First-principles data

compound & space group & system & functional & bulk modulus [GPa] & measured \\
\hline
TiPdSn & F$\bar{4}$3m & lattice fixed to that of HfPdSn & GGA-PBEsol & 94 & - \\
HfTaC$_{2}$ & P4/mmm & lattice fixed to that of TiTaC$_{2}$ & GGA-PBE & 410 & - \\
CaMgCuS$_{3}$ & P$\bar{6}$2m & - & PET-MAD-S 1.6 (machine-learned potential) & 64 & - \\
Ga3AlSb4 & P-4m2 & - & GGA-PBE & 45 & - \\
NbAs (niobium arsenide) & I4$_{1}$md & - & r2SCAN meta-GGA & 172 & bulk modulus 180 GPa (tetragonal, high-pressure XRD) \\
Zn$_{4}$S$_{2}$SeTe & P1 & P1 ordering, 58% unlike pairs & PET-OMat-S (machine-learned potential) & 57 & - \\
RuNiSi$_{2}$ & Pmc2$_{1}$ & - & PET-OMat-S (machine-learned potential) & 191 & - \\
Si$_{3}$Sb$_{4}$ & I$\bar{4}$3d & - & GGA-PBE & 24 & - \\